Calculated properties

formula, space group, case, method, remark, result, experimental value
ScAl₃O₆, "R3, rhombohedral", +3.6% uniaxial strain along [0001], MACE-MPA-0 (machine-learned potential), -, average volume per atom 9.7 Å³/atom, -
Ga₃AlN₂P₂, "Cm, monoclinic", -, PBEsol, -, average volume per atom 15.2 Å³/atom, -
Ca₂CrO₄, "I4/mmm, tetragonal", +3% biaxial strain in the (001) plane, PBE, -, DOS within ~0.2 eV of EF 0.507 states/eV per atom; electron spin polarization in an energy window around EF 99.59 %; highest spin magnetic moment among all atomic sites 1.829 Bohr magnetons; elastic strain energy 16.47 meV/atom; direction-averaged in-plane stress σip (positive for tension) 6.685 GPa, -
SiC₄, "R3m, rhombohedral", -, MEAM (force field), -, average volume per atom 7.1 Å³/atom, -
MnAs, "P6₃/mmc, hexagonal", -, r2SCAN, -, net magnetic moment μ 1.57 Bohr magnetons per atom, "saturation moment per atom = 1.7 μB (NiAs type, 0 K)"
Ba₂LaFe₃O₉, "P-3m1, trigonal", at 5 GPa, PET-OMat-S (machine-learned potential), -, average volume per atom 12.2 Å³/atom, -
CaPbZr2O6, P4/mmm, -, PBE, -, lowest q = 0 optical phonon frequency ν_opt (minus sign if imaginary) -152.8 cm-1, -
Li₂PbSbBi, "P4mm, tetragonal", -, PBEsol, -, DOS within ~0.2 eV of EF 0.434 states/eV per atom, -
MoSiC2, P3m1, -, PBE, -, average volume per atom 11.6 Å³/atom, -
BiMn₂CoO₆, "Cmc2₁, orthorhombic", -, r2SCAN, -, highest spin magnetic moment among all atomic sites 3.660 Bohr magnetons, -
CdZnTe2, P-4m2, -1% biaxial strain in the (001) plane, revTPSS, -, average volume per atom 31.1 Å³/atom, -
ordered Cd₀.₂₅Zn₀.₇₅Se, "P-43m, cubic", +0.8% biaxial strain in the (001) plane, HSE06@PBE, -, calculated energy band gap 1.96 eV, "Cd0.25Zn0.75Se (alloy, F-43m): band gap = 2.46 eV (film, 15 K, photoluminescence)"
51R-SiC, -, -, PBE, -, calculated energy band gap 1.99 eV, "SiC (4H, P63mc): band gap = 3.23 eV (300 K)"
ordered Ge₀.₆₂₅Si₀.₃₇₅, "P3m1, trigonal", -, PET-MAD-S 1.6 (machine-learned potential), without LO-TO splitting, top zone-centre optical mode 402 cm-1, -
B₄P₂AsSb, "Pmm2, orthorhombic", -, PBEsol, -, average volume per atom 13.5 Å³/atom, -
PtFe, "R-3m, rhombohedral", -, PBEsol, not the ground state, DOS within ~0.4 eV of EF 1.208 states/eV per atom; highest spin magnetic moment among all atomic sites 2.484 Bohr magnetons, "PtFe (CuAuI type, P4/mmm): ordered moment = 2.8 μB (for Fe, 300 K, atomically ordered)"
ScAl₅N₆, "C2/m, monoclinic", "+2% uniaxial strain along [010], other dimensions held", mBJ, -, electron band mass 0.63 m0, -
GaN, "P6₃/mmc, hexagonal", -, WC, doubtful, orientationally averaged effective hole mass (harmonic average) 1.621 m0, "GaN (wurtzite, P63mc): hole mass = 0.8 m_e (approximate)"
cubic CsPbI₃, -, -, PBEsol, -, bulk modulus K 17 GPa, "CsPbI3 (Pnma): bulk modulus = 14 GPa (powder, synchrotron XRD in a diamond anvil cell)"
ordered Cd₀.₆₂₅Hg₀.₃₇₅Te, "Pm, monoclinic", +3% biaxial strain in the (010) plane, Stillinger-Weber (force field), -, average volume per atom 35.0 Å³/atom, -
HfPtSn, F-43m, -, PET-OMat-S (machine-learned potential), -, lowest q = 0 optical phonon frequency ν_opt (minus sign if imaginary) 143.6 cm-1, -
HgSiCS, P3m1, -, RPBE, -, formation energy 0.26 eV atom⁻¹, -
SnO₂, "P6₂22, hexagonal", -, PBE, doubtful, orientationally averaged effective hole mass (harmonic average) 6.354 m0, -
AlCu, "P-1, triclinic", +2% uniaxial strain along [001], r2SCAN, -, longest Al–neighbour distance in the first coordination sphere 3.038 Å; ⟨ε⊥⟩ -0.491 %, -
Cd5S2Se2Te, I-4m2, -, PBE, -, formation energy -0.58 eV atom⁻¹, -
Ti₂Ni₂InP, "R3m, rhombohedral", on the lattice of Ti2Ni2AlP, PBE, -, Voigt–Reuss–Hill shear modulus 77.14 GPa; E_Hill 202.4 GPa; second-order elastic constant C11 277.3 GPa; second-order elastic constant C12 127.4 GPa; second-order elastic constant C13 127.9 GPa, -
Zr₃O, "P6₃22, hexagonal", -, PBEsol, -, average volume per atom 17.4 Å³/atom, Zr3O (R-3c): volume = 17.83 Å³/atom (diffraction)
Pd, Fm-3m, at 5 GPa, PBEsol, -, "DOS within ~0.2 eV of EF 2.192 states/eV per atom; mean magnitude of the group velocity on the Fermi surface 2.887 10⁵ m/s; polarization-averaged intraband plasma energy 7.291 eV; bulk resistivity × MFP, directional mean 4.153 10⁻¹⁶ Ω m²", Pd (Fm-3m) at ambient pressure: plasma energy = 5.46 eV (Drude fit by eye to infrared optical constants)
AlB2-type MgB₂, "P6/mmm, hexagonal", -, MACE-MPA-0 (machine-learned potential), -, average volume per atom 9.5 Å³/atom, volume = 9.68 Å³/atom (diffraction)
Al₄TeSe₂S, "P3m1, trigonal", +0.75% biaxial strain in the (0001) plane, CHGNet 0.3.0+D3(BJ) (machine-learned potential), -, average volume per atom 23.8 Å³/atom, -
Mn₂Re₂O₇, "I4₁/amd, tetragonal", -, PBE+U, -, formation energy -1.89 eV atom⁻¹, -
InGaPAs, R3m, -1.2% biaxial strain in the (0001) plane, GFN1-xTB (tight binding), -, lowest q = 0 optical phonon frequency ν_opt (minus sign if imaginary) 33.59 cm-1, -